First-principles data

Within r2SCAN, a nanosheet of Mo2S3Se (Cm) (2-layer stack) (remark: doubtful) is found to have an ionization potential of 5.1 eV.
Within LDA, a sheet of 2H-WTe2 (P63/mmc) (2 layers) is found to have an ionization potential of 4.9 eV.
Within PBEsol, a β-Ga2O3(100) slab (d_slab = 11.9 Å) is found to have an ionization potential of 7.1 eV.
As measured, SZn (phase not stated) has an ionisation energy of 7.5 eV. Within PBEsol, a wurtzite SZn(11-20) slab (d_slab = 3.8 Å) is found to have an ionization potential of 6.4 eV.
an AsNbPTa(010) slab (Imm2) (d_slab = 3.4 Å) was studied in optB88-vdW, where its ionization potential equals 5.1 eV.
an Al2Se3(010) slab (Cc) (d_slab = 10.0 Å) was studied in PBEsol, where its ionization potential equals 5.9 eV.
Within PBEsol, an Al2As5Ga2In(11-20) slab (R3m) (d_slab = 8.2 Å) is found to have an ionization potential of 5.1 eV.
Within PBEsol, a Mg3O4Zn(110) slab (P4/mmm) (d_slab = 8.5 Å) is found to have an ionization potential of 4.8 eV.
Within r2SCAN, F on the O site (site 3 of 3) in a sheet of AsO4Sb (site fraction 1/16) (remark: doubtful) is found to have an ionization potential of 6.2 eV.
A nanosheet of Ga2SeTe was studied in PBE (remark: doubtful), where its ionization potential equals 5.2 eV.
Within PBE, a sheet of SnGe3S2Se6 (remark: doubtful) is found to have an ionization potential of 5.6 eV.
a CdHgS2(11-20) slab (P3m1) (d_slab = 6.2 Å) was studied in HSE06@PBE, where its ionization potential equals 6.5 eV.
a Pb3S5Sn2(010) slab (C2/m) (d_slab = 8.4 Å) was studied in PBEsol, where its ionization potential equals 4.6 eV.
Within vdW-DF-cx, a nanosheet of S4TaW (Cm) (1 monolayer) is found to have an ionization potential of 5.9 eV.
a rhombohedral CdO3Sn(0001) slab (d_slab = 5.0 Å) was studied in vdW-DF-cx, where its ionization potential equals 6.1 eV.
Within HSE06@PBE, a MgO2Zn(010) slab (Pmc2_1) (d_slab = 11.4 Å) is found to have an ionization potential of 7.8 eV.
an AlGaN2(11-20) slab (P3m1) (d_slab = 4.8 Å) was studied in PBE, where its ionization potential equals 5.4 eV.
Within PBE0@PBE, the (100) surface of Al4N3F3 (C2) (12.2 Å film) is found to have an ionization potential of 6.1 eV.
A nanosheet of 6H-I2Pb (P3m1) (2-layer stack) was studied in HSE06@PBE, where its ionization potential equals 6.7 eV.
In the lab, O2Sn (rutile, P42/mnm) shows an ionisation energy of 8.5 eV. Within PBE, an O2Sn(100) slab (I4/m) (d_slab = 5.4 Å) is found to have an ionization potential of 6.9 eV.
Within HSE06+D3(BJ), a Cd2S3Zn(11-20) slab (P3m1) (d_slab = 8.1 Å) is found to have an ionization potential of 6.7 eV.
a N2SiZn(11-20) slab (P3m1) (d_slab = 4.6 Å) was studied in r²SCAN+D3(BJ), where its ionization potential equals 5.7 eV.
Within PBE+D3(BJ), a Cl2CsI(11-20) slab (R-3m) (d_slab = 6.0 Å) is found to have an ionization potential of 6.0 eV.
Within PBE, a nanosheet of MoSSe (remark: doubtful) is found to have an ionization potential of 5.3 eV.